PBE gives Al4 As3 P1 [Amm2] a longitudinal speed of sound in a polycrystal of 6.184 km/s, a transverse speed of sound in a polycrystal of 3.547 km/s and an elastic Debye temperature of 413.5 K. r2SCAN predicts that Pt1 Te2 [Pa-3] (remark: doubtful) has a longitudinal speed of sound in a polycrystal of 3.744 km/s, a transverse speed of sound in a polycrystal of 1.808 km/s and an elastic Debye temperature of 208.3 K. MACE-MPA-0+D3(BJ) (machine-learned potential) gives F1 K1 [Fm-3m] a longitudinal speed of sound in a polycrystal of 4.699 km/s, a transverse speed of sound in a polycrystal of 2.707 km/s and an elastic Debye temperature of 334.5 K. Experimentally, it has a longitudinal speed of sound of 4.641 km/s (298 K), a transverse speed of sound of 2.59 km/s (at 298 K) and a Debye temperature of 335 K (from measurements near half the Debye temperature). PET-OMAD-S (machine-learned potential) gives Hf3InN4 [Pm-3m] a longitudinal speed of sound in a polycrystal of 5.677 km/s, a transverse speed of sound in a polycrystal of 3.220 km/s and an elastic Debye temperature of 468.6 K. MACE-MPA-0 (machine-learned potential) predicts that Al1 Mg3 [Pm-3m] has a longitudinal speed of sound in a polycrystal of 6.204 km/s, a transverse speed of sound in a polycrystal of 3.325 km/s and an elastic Debye temperature of 400.9 K. MACE-MPA-0 (machine-learned potential) gives half-Heusler LuAuSn a longitudinal speed of sound in a polycrystal of 3.664 km/s, a transverse speed of sound in a polycrystal of 1.919 km/s and an elastic Debye temperature of 220.4 K. Stillinger-Weber (force field) gives ZnTe [F-43m] a longitudinal speed of sound in a polycrystal of 3.712 km/s, a transverse speed of sound in a polycrystal of 1.882 km/s and an elastic Debye temperature of 205.9 K. As measured, it has a longitudinal speed of sound of 3.8 km/s (298 K) and a Debye temperature of 225 K (from low-temperature elastic constants, on a single crystal). PET-OMAD-S (machine-learned potential) predicts that rock-salt ScS [Fm-3m] has a longitudinal speed of sound in a polycrystal of 6.976 km/s, a transverse speed of sound in a polycrystal of 3.941 km/s and an elastic Debye temperature of 507.3 K. CHGNet 0.3.0 (machine-learned potential) gives Ca1 O3 Sn1 [Pm-3m] (on the lattice of SrSnO3) a longitudinal speed of sound in a polycrystal of 6.457 km/s, a transverse speed of sound in a polycrystal of 3.309 km/s and an elastic Debye temperature of 458.7 K. Experimentally, unstrained Ca1 O3 Sn1 (orthorhombic, Pnma) has a longitudinal speed of sound of 6.97 km/s (polycrystal). Experimentally, unstrained Ca1 O3 Sn1 (perovskite structure, Pnma) has a transverse speed of sound of 3.87 km/s (polycrystal). MACE-MPA-0 (machine-learned potential) gives AuCu3-type YSn3 a longitudinal speed of sound in a polycrystal of 3.473 km/s, a transverse speed of sound in a polycrystal of 1.606 km/s and an elastic Debye temperature of 181.0 K. Measurements on it find a Debye temperature of 210 K (calorimetric). MACE-MPA-0 (machine-learned potential) gives Ba2 O6 Pb1 Ti1 [Fm-3m] a longitudinal speed of sound in a polycrystal of 5.663 km/s, a transverse speed of sound in a polycrystal of 3.197 km/s and an elastic Debye temperature of 432.9 K. PET-OMAD-S (machine-learned potential) gives NbN [Fm-3m] a longitudinal speed of sound in a polycrystal of 8.242 km/s, a transverse speed of sound in a polycrystal of 4.458 km/s and an elastic Debye temperature of 676.5 K. Experimentally, it has a Debye temperature of 363 K (calorimetric, heat capacity). Experimentally, NbN (hexagonal epsilon-NbN, P63/mmc) has a longitudinal speed of sound of 8.77 km/s (ceramic, 300 K, ultrasonic interferometry) and a transverse speed of sound of 4.91 km/s (ceramic, 300 K, ultrasonic interferometry). SevenNet-0 (machine-learned potential) predicts that Mg1 O8 Sc4 Zn1 [F-43m] has a longitudinal speed of sound in a polycrystal of 7.635 km/s, a transverse speed of sound in a polycrystal of 4.044 km/s and an elastic Debye temperature of 583.5 K. CHGNet 0.3.0 (machine-learned potential) gives CsCl-type CoSi [Pm-3m] (remark: doubtful: the cell is unstable against strain in DFT) a longitudinal speed of sound in a polycrystal of 8.253 km/s, a transverse speed of sound in a polycrystal of 3.132 km/s and an elastic Debye temperature of 484.3 K. Experimentally, CoSi (B20, P213) has a Debye temperature of 625 K (from elastic constants). PBEsol predicts that ZrRuN2 [P4/mmm] has a longitudinal speed of sound in a polycrystal of 6.880 km/s, a transverse speed of sound in a polycrystal of 3.143 km/s and an elastic Debye temperature of 477.8 K. PBEsol gives zinc-blende SiGe a longitudinal speed of sound in a polycrystal of 6.308 km/s, a transverse speed of sound in a polycrystal of 3.771 km/s and an elastic Debye temperature of 446.9 K. PET-OMat-S (machine-learned potential) predicts that HfZn [Pm-3m] has a longitudinal speed of sound in a polycrystal of 3.891 km/s, a transverse speed of sound in a polycrystal of 1.932 km/s and an elastic Debye temperature of 246.4 K. rev-vdW-DF2 gives wurtzite BP [P63mc] a longitudinal speed of sound in a polycrystal of 11.32 km/s, a transverse speed of sound in a polycrystal of 7.395 km/s and an elastic Debye temperature of 1062 K. As measured, BP (F-43m) has a Debye temperature of 985 K. MACE-MPA-0 (machine-learned potential) predicts that Ru2 Ta1 Ti1 [Fm-3m] has a longitudinal speed of sound in a polycrystal of 5.029 km/s, a transverse speed of sound in a polycrystal of 2.227 km/s and an elastic Debye temperature of 302.3 K. PBEsol gives O8 Ti1 V3 [C2/m] a longitudinal speed of sound in a polycrystal of 9.215 km/s, a transverse speed of sound in a polycrystal of 4.950 km/s and an elastic Debye temperature of 768.8 K. PBEsol gives antifluorite Mg2Ge [Fm-3m] a longitudinal speed of sound in a polycrystal of 5.973 km/s, a transverse speed of sound in a polycrystal of 3.740 km/s and an elastic Debye temperature of 440.9 K. Experimentally, Mg2Ge (Fm-3m) has a Debye temperature of 488 K (calorimetric, specific heat). vdW-DF2 gives rock-salt InN a longitudinal speed of sound in a polycrystal of 5.285 km/s, a transverse speed of sound in a polycrystal of 3.177 km/s and an elastic Debye temperature of 428.2 K. In the lab, InN (P63mc) shows a Debye temperature of 660 K (calorimetric, fit over narrow temperature range, heat capacity Debye fit). PET-MAD-S 1.6 (machine-learned potential) gives Ag1 La1 [Pm-3m] (on the lattice of LaHg) a longitudinal speed of sound in a polycrystal of 2.665 km/s, a transverse speed of sound in a polycrystal of 1.107 km/s and an elastic Debye temperature of 120.5 K. Measurements on unstrained Ag1 La1 (cubic, Pm-3m) find a Debye temperature of 125 K (calorimetric). PBEsol gives In3 Lu1 [Pm-3m] (on the lattice of LaIn3) a longitudinal speed of sound in a polycrystal of 2.502 km/s, a transverse speed of sound in a polycrystal of 1.306 km/s and an elastic Debye temperature of 146.6 K. In experiments on unstrained In3 Lu1 (Pm-3m), the Debye temperature is 151 K (single crystal, Grüneisen-Bloch fit to resistivity).